DFT results

hexagonal magnesium diboride was studied in BEEF-vdW, where its atomic volume equals 10 Å³ per atom. Experiment gives it a volume of 9.68 Å³/atom (diffraction).

Within vdW-DF-C09, LaIrIn3 in I4mm is found to have an atomic volume of 24 Å³ per atom.

Within HSE06, Rb$_4$ClBr$_3$ in Pm$\bar{3}$m is found to have an atomic volume of 41 Å³ per atom.

TiHg intermetallic in P4/mmm was studied in HSE06, where its atomic volume equals 18 Å³ per atom. Experimentally, it has a volume of 18.29 Å³/atom (diffraction).

Within r²SCAN, K2CdGeS4 in I-4 is found to have an atomic volume of 27 Å³ per atom.

Ge$_5$Sn$_3$ in P$\bar{4}$m2 was studied in PBEsol, where its atomic volume equals 27 Å³ per atom.

pyrite-type palladium diarsenide was studied in LDA, where its atomic volume equals 17 Å³ per atom. Measurements on it find a volume of 17.81 Å³/atom (diffraction).

Within HSEsol, AlGa2PAs2 in I-4m2 is found to have an atomic volume of 22 Å³ per atom.